We ran PBEsol on Pb2CO3Br2 (space group P4/mbm) and found that its V/N is 19.4 Å³ per atom. When it is measured, the volume is 19.67 Å³/atom (diffraction).